Calculated properties

thenardite (Na2SO4) [Fddd, no. 70], biaxially strained by +3% in the (001) plane; rSCAN (remark: doubtful); hole effective mass (harmonic mean over directions): 6.765 m0
Sc2AlGaN4 [Pmmm]; PBEsol; hole effective mass (harmonic mean over directions): 0.278 m0; isotropic shear modulus μ (Hill approximation): 155.4 GPa; aggregate Young's modulus Y (VRH): 376.7 GPa; Hill-averaged Poisson ratio: 0.212; longitudinal acoustic velocity (polycrystalline average): 9.281 km s⁻¹
LiAlTi2O6 [Pmm2]; PBEsol (remark: doubtful: two programs disagree under PBEsol); hole effective mass (harmonic mean over directions): 2.060 m0
triclinic LaB2O4Cl [P-1, no. 2], under 12 GPa; LDA (remark: doubtful); hole effective mass (harmonic mean over directions): 2.043 m0
rhombohedral Cu6Hg3As4S12 [R3, no. 146], +1% [0001] uniaxial strain; revPBE+D3(BJ); hole effective mass (harmonic mean over directions): 0.300 m0; uniaxial normal stress (compression negative): 0.732 GPa
orthorhombic ZnPdO2 [Pmna, no. 53], +2% equibiaxial strain in (010), other strain components zero; PBE; hole effective mass (harmonic mean over directions): 1.278 m0; energy difference ΔE with respect to the unstrained lattice: 10.13 meV atom⁻¹; average in-plane stress (tensile positive): 6.440 GPa
Zr3TiO8 [P4/mmm]; LDA; hole effective mass (harmonic mean over directions): 0.645 m0
HfZrSi2O8 [I-4m2], +1.6% biaxial strain in the (001) plane; PBE (remark: doubtful); hole effective mass (harmonic mean over directions): 2.329 m0
corundum-type In2O3 [R-3c, no. 167]; r2SCAN (remark: doubtful); hole effective mass (harmonic mean over directions): 1.633 m0
Ga4B3P7 [Cm], -1.5% uniaxial strain along [001]; PBEsol (remark: doubtful); hole effective mass (harmonic mean over directions): 0.263 m0
rhombohedral SrSc2HfO6 [R32, no. 155]; PBEsol; hole effective mass (harmonic mean over directions): 0.810 m0
cubic Li2AgSbBr6 [Fm-3m, no. 225]; r2SCAN; hole effective mass (harmonic mean over directions): 0.316 m0
orthorhombic Sr3HfPb2O9 [Cmmm, no. 65]; PBEsol; hole effective mass (harmonic mean over directions): 1.244 m0
trigonal GeC [P3m1, no. 156], biaxially strained by -3% in the (0001) plane; GFN1-xTB (tight binding); hole effective mass (harmonic mean over directions): 0.623 m0; energy difference ΔE with respect to the unstrained lattice: 28.53 meV atom⁻¹; average in-plane stress (tensile positive): -12.90 GPa
CuCrS2 [R-3m], -2% uniaxial strain along [0001]; PBEsol; hole effective mass (harmonic mean over directions): 0.509 m0; max. atomic spin moment ms: 2.822 Bohr magnetons; energy difference ΔE with respect to the unstrained lattice: 5.141 meV atom⁻¹; uniaxial normal stress (compression negative): -4.603 GPa; vs experimental value: unstrained CuCrS2 (R3m): ordered moment 2.37 μB (for Cr, by neutron diffraction)
B-Ta2O5 [C2/c], +4.5% shear strain between [001] and [010]; r2SCAN; hole effective mass (harmonic mean over directions): 4.125 m0; energy difference ΔE with respect to the unstrained lattice: 10.67 meV atom⁻¹; shear stress: 6.249 GPa
orthorhombic MgCr2O4 [Cmc21, no. 36], +1% strain along [001], no Poisson relaxation; PBE (remark: doubtful); hole effective mass (harmonic mean over directions): 8.695 m0
orthorhombic Sn2GeSiO8 [Pmmm, no. 47], shear strain of +4.5% between the [010] and [100] directions; PBEsol; hole effective mass (harmonic mean over directions): 1.638 m0; energy difference ΔE with respect to the unstrained lattice: 8.668 meV atom⁻¹; shear stress: 5.892 GPa
21R-SiC, biaxially strained by +1% in the (11-20) plane; LDA; hole effective mass (harmonic mean over directions): 0.682 m0; energy difference ΔE with respect to the unstrained lattice: 3.506 meV atom⁻¹; average in-plane stress (tensile positive): 5.489 GPa; vs experimental value: unstrained SiC (α, P63mc): hole mass 1 m_e (weighted average)
trigonal Ga4TeSe3 [P3m1, no. 156]; vdW-DF-cx; hole effective mass (harmonic mean over directions): 0.157 m0
LiCaPbNbO6 [F-43m]; PBEsol (remark: doubtful); hole effective mass (harmonic mean over directions): 1.456 m0
monoclinic Pb2SeTe [Pm, no. 6], biaxially strained by +3% in the (010) plane; MS2; hole effective mass (harmonic mean over directions): 0.237 m0; average in-plane stress (tensile positive): 1.921 GPa
beta-SiBr4, -1.5% [001] uniaxial strain; r2SCAN+rVV10 (remark: doubtful); hole effective mass (harmonic mean over directions): 2.782 m0
CaSrTi2O6 [Pmm2]; r2SCAN (remark: doubtful); hole effective mass (harmonic mean over directions): 1.280 m0
PbTi2SnO6 [P4/mmm]; PBEsol; hole effective mass (harmonic mean over directions): 0.386 m0; isotropic shear modulus μ (Hill approximation): 95.64 GPa; aggregate Young's modulus Y (VRH): 245.9 GPa; C11: 318.7 GPa; C12: 127.3 GPa
CaAl2ZrO6 [P4/mmm]; PBE; hole effective mass (harmonic mean over directions): 0.778 m0
trigonal Mo4SSe7 [P3m1, no. 156]; rev-vdW-DF2; hole effective mass (harmonic mean over directions): 1.208 m0
rhombohedral SnSi7C8 [R3m, no. 160], biaxially strained by -0.5% in the (0001) plane; PBE; hole effective mass (harmonic mean over directions): 0.620 m0; energy difference ΔE with respect to the unstrained lattice: 0.946 meV atom⁻¹; average in-plane stress (tensile positive): -2.645 GPa
rutile (TiO2), biaxially strained by -1.2% in the (110) plane; PBEsol; hole effective mass (harmonic mean over directions): 3.830 m0; vs experimental value: unstrained TiO2 (anatase, I41/amd): hole mass 0.8 m_e
trigonal Cu2ScGaO4 [P-3m1, no. 164]; PBEsol (remark: doubtful); hole effective mass (harmonic mean over directions): 1.251 m0; C11: 215.7 GPa; C12: 80.72 GPa; Hill-averaged Poisson ratio: 0.353; longitudinal acoustic velocity (polycrystalline average): 6.401 km s⁻¹
monoclinic Cu2Nb4O11 [C2/m, no. 12]; PBEsol (remark: doubtful); hole effective mass (harmonic mean over directions): 2.905 m0
Ga7AlAs8 [Cm]; PBE; hole effective mass (harmonic mean over directions): 0.056 m0